Calculated properties

1. tetragonal Pd5 Ti3 in P4/mmm, +3% equibiaxial strain in (001), other strain components zero: DFT-PBEsol (remark: without LO-TO splitting) maximum zone-center phonon frequency (no LO-TO splitting) 245 cm^-1
2. SrMg2InSn in I4mm: DFT-HSE06 (remark: without LO-TO splitting) maximum zone-center phonon frequency (no LO-TO splitting) 233 cm^-1
3. AgCuO2 in Pmmm: DFT-PBEsol (remark: without LO-TO splitting) maximum zone-center phonon frequency (no LO-TO splitting) 537 cm^-1
4. monoclinic Bi1 Cs2 S3 Se1 Y1 in Pm: PET-OMAD-S (machine-learned potential) (remark: without LO-TO splitting) maximum zone-center phonon frequency (no LO-TO splitting) 243 cm^-1
5. Cd5Hg2S6Se in Imm2, -2% uniaxial strain along [100]: DFT-r2SCAN (remark: without LO-TO splitting) maximum zone-center phonon frequency (no LO-TO splitting) 292 cm^-1
6. orthorhombic Ag1 H1 S1 in Aem2: rVV10 (remark: without LO-TO splitting) maximum zone-center phonon frequency (no LO-TO splitting) 2396 cm^-1
7. ScGa2Al2N5 in R3m, +0.5% biaxial strain in the (0001) plane: HSE12 (remark: without LO-TO splitting) maximum zone-center phonon frequency (no LO-TO splitting) 824 cm^-1
8. Sc3SeS2 in Immm: MACE-MPA-0 (machine-learned potential) (remark: without LO-TO splitting) maximum zone-center phonon frequency (no LO-TO splitting) 297 cm^-1
9. PtCoO2 in R-3m, -1.5% biaxial strain in the (10-10) plane: DFT-PBEsol (remark: without LO-TO splitting) maximum zone-center phonon frequency (no LO-TO splitting) 750 cm^-1 [observed: unstrained PtCoO2 (delafossite, R-3m): highest zone-centre phonon = 728 cm⁻¹ (A1g, highest of Raman-active modes only, Raman scattering)]
10. rhombohedral Cd1 Pb6 S1 Te6 in R3m: MACE-MPA-0 (machine-learned potential) (remark: without LO-TO splitting) maximum zone-center phonon frequency (no LO-TO splitting) 206 cm^-1
11. B1 lead monotelluride, +2.4% uniaxial strain parallel to [111]: GFN1-xTB (tight binding) (remark: without LO-TO splitting) maximum zone-center phonon frequency (no LO-TO splitting) 22 cm^-1 [observed: unstrained PbTe (rock salt, Fm-3m): highest zone-centre phonon = 18 cm⁻¹ (5 K, optical spectroscopy)]
12. Zn2Cd4SeTe5 in P3m1, -3% biaxial strain in the (0001) plane: DFT-HSE06 (remark: without LO-TO splitting) maximum zone-center phonon frequency (no LO-TO splitting) 220 cm^-1
13. hexagonal La1 Si1 Zn1 in P-6m2, (0001) in-plane biaxial strain of +3%: DFT-HSE06 (remark: without LO-TO splitting) maximum zone-center phonon frequency (no LO-TO splitting) 280 cm^-1
14. orthorhombic C1 Mo1 V1 in Cmmm: DFT-PBEsol (remark: without LO-TO splitting) maximum zone-center phonon frequency (no LO-TO splitting) 769 cm^-1
15. rhombohedral Br6 Cd1 Ti1 in R-3: SevenNet-l3i5 (machine-learned potential) (remark: without LO-TO splitting) maximum zone-center phonon frequency (no LO-TO splitting) 207 cm^-1
16. stannite-type Cu2ZnSiTe4: DFT-r2SCAN (remark: without LO-TO splitting) maximum zone-center phonon frequency (no LO-TO splitting) 347 cm^-1
17. rhombohedral perovskite potassium metaniobate, -0.75% uniaxial strain parallel to [1-100]: DFT-PBEsol (remark: without LO-TO splitting) maximum zone-center phonon frequency (no LO-TO splitting) 577 cm^-1 [observed: unstrained KNbO3 (R3m): highest zone-centre phonon = 600 cm⁻¹ (A1(TO) frequency)]
18. Ruddlesden-Popper Sr2MnO4: DFT-r2SCAN (remark: not the ground state; without LO-TO splitting) maximum zone-center phonon frequency (no LO-TO splitting) 545 cm^-1
19. hexagonal As1 Cl1 Te1 in P63mc: DFT (LDA) (remark: without LO-TO splitting) maximum zone-center phonon frequency (no LO-TO splitting) 263 cm^-1
20. orthorhombic ordered CdS0.25Se0.5Te0.25 in Amm2: DFT-PBEsol (remark: without LO-TO splitting) maximum zone-center phonon frequency (no LO-TO splitting) 250 cm^-1
21. tetragonal Cu1 Fr5 O2 Te1 in P4/mmm: HISS (remark: without LO-TO splitting) maximum zone-center phonon frequency (no LO-TO splitting) 618 cm^-1
22. rhombohedral ordered In0.2Ga0.8P in R3m: PET-MAD-S 1.6+D3(BJ) (machine-learned potential) (remark: without LO-TO splitting) maximum zone-center phonon frequency (no LO-TO splitting) 396 cm^-1
23. Mn2InB2 in Cmmm: PET-OMat-S (machine-learned potential) (remark: without LO-TO splitting) maximum zone-center phonon frequency (no LO-TO splitting) 883 cm^-1
24. orthorhombic ordered Hg0.25Zn0.75Te in Amm2: CHGNet 0.3.0 (machine-learned potential) (remark: without LO-TO splitting) maximum zone-center phonon frequency (no LO-TO splitting) 161 cm^-1
25. Na2AgF3 in Immm: PET-MAD-S 1.6 (machine-learned potential) (remark: without LO-TO splitting) maximum zone-center phonon frequency (no LO-TO splitting) 307 cm^-1
26. YAgO2 in P63/mmc: DFT-PBEsol (remark: without LO-TO splitting) maximum zone-center phonon frequency (no LO-TO splitting) 652 cm^-1
27. orthorhombic H2 N1 Na1 in Pmmn: r2SCAN+D4 (remark: without LO-TO splitting) maximum zone-center phonon frequency (no LO-TO splitting) 3445 cm^-1 [observed: H2 N1 Na1 (Fddd): highest zone-centre phonon = 3258 cm⁻¹ (powder, 295 K, Raman spectroscopy)]
28. Mg4SeTe3 in R3m, -2.4% biaxial strain in the (0001) plane, other dimensions held: DFT-PBEsol (remark: without LO-TO splitting) maximum zone-center phonon frequency (no LO-TO splitting) 321 cm^-1
29. monoclinic Ca1 Rb2 Te4 Th1 in P2/m: DFT-r2SCAN (remark: without LO-TO splitting) maximum zone-center phonon frequency (no LO-TO splitting) 178 cm^-1
30. trigonal Br2 Cl1 K3 in P-3m1: DFT-r2SCAN (remark: without LO-TO splitting) maximum zone-center phonon frequency (no LO-TO splitting) 168 cm^-1
31. monoclinic ordered ZnYCuAs1.5P0.5 in Cm, (001) in-plane biaxial strain of +2%: DFT-PBEsol (remark: without LO-TO splitting) maximum zone-center phonon frequency (no LO-TO splitting) 291 cm^-1
32. trigonal Al1 Cl1 Hg1 S1 in P3m1: DFT (LDA) (remark: without LO-TO splitting) maximum zone-center phonon frequency (no LO-TO splitting) 592 cm^-1